First-principles data

We ran r2SCAN meta-GGA on LaY5Se6 (C2/m) and found that its average volume per atom is 24.6 Å³ per atom. When KCuPO4 (Cmce) is calculated with r2SCAN+U, the average volume per atom is 14.6 Å³ per atom. Experimentally, KCuPO4 (P21) has a volume of 14.19 Å³/atom (diffraction). We ran r2SCAN+U on RhNiLa₂O₆ (P2₁/c) and found that its average volume per atom is 12.3 Å³ per atom. We ran r2SCAN+rVV10 on PtMgBa₂ (P3m1) and found that its average volume per atom is 40.6 Å³ per atom. When Na2RhNpSe4 (P2/m) is calculated with r2SCAN meta-GGA, the average volume per atom is 23.2 Å³ per atom. We ran r2SCAN+U+rVV10 on Fe₂MnTlBr₈ (Cm) and found that its average volume per atom is 31.0 Å³ per atom. We ran r2SCAN+rVV10 on ZnSmFrSe₃ (Cmcm) and found that its average volume per atom is 31.2 Å³ per atom. When Rh₆NbHf (P-6m2) is calculated with r2SCAN meta-GGA, the average volume per atom is 14.8 Å³ per atom. We ran r2SCAN meta-GGA on GaZn₂AgSc₄ (R-3m) and found that its average volume per atom is 18.9 Å³ per atom. When CoZnSn (P21/m) is calculated with r2SCAN meta-GGA, the average volume per atom is 16.6 Å³ per atom. We ran r2SCAN+rVV10 on C₁₃H₁₀BrN₃ (P2₁) and found that its average volume per atom is 10.0 Å³ per atom. When Sr2AgSi3 (Fmmm) is calculated with r2SCAN meta-GGA, the average volume per atom is 23.9 Å³ per atom. When TiTaNiPt (P4mm) is calculated with r2SCAN meta-GGA, the average volume per atom is 15.0 Å³ per atom. We ran r2SCAN meta-GGA on Pd₄LaAs₂ (P4₂/mnm) and found that its average volume per atom is 17.9 Å³ per atom. When NiFe₂Cr (I4/mmm) is calculated with r2SCAN meta-GGA, the average volume per atom is 11.7 Å³ per atom. We ran r2SCAN+U on MgNi4O5(O2)2 (P2/c) and found that its average volume per atom is 12.7 Å³ per atom.